Calculated properties

Q: What does r²SCAN give for HfAl [P4/mmm]?
A: The formation energy is -0.39 eV per atom.
In the lab, HfAl (Cmcm) shows a formation enthalpy of -79.79 kJ/mol (direct synthesis calorimetry).

Q: What does r2SCAN+rVV10 give for Ag<sub>2</sub>ZnIn [Pmmn]?
A: The bulk modulus is 93 GPa.

Q: What does r²SCAN give for Cu<sub>2</sub>Au<sub>4</sub>O<sub>3</sub> [P4<sub>2</sub>/nnm]?
A: The magnetic moment is 0.00 μB per atom.

Task: estimate the r²SCAN result for SrInAlO<sub>4</sub> [Pnma].
Answer: magnetic moment 0.00 μB per atom

Task: estimate the r²SCAN result for NaPbNdRhO<sub>6</sub> [P2<sub>1</sub>] (remark: 4f moments left out).
Answer: magnetic moment 0.00 μB per atom

Q: What does r²SCAN give for RuNb<sub>2</sub>O<sub>6</sub> [P2<sub>1</sub>2<sub>1</sub>2]?
A: The formation energy is -2.42 eV per atom.

Task: estimate the GGA-PBEsol result for Ti<sub>4</sub>Ta<sub>7</sub>Mn [P4/mmm].
Answer: volume 16.6 Å³ per atom

Task: estimate the r2SCAN+rVV10 result for PdScTe<sub>2</sub>Br [C2/m] (spin-restricted).
Answer: density 5.87 g/cm³, cohesive energy 4.03 eV/atom and states at Fermi level 0.025 per eV per atom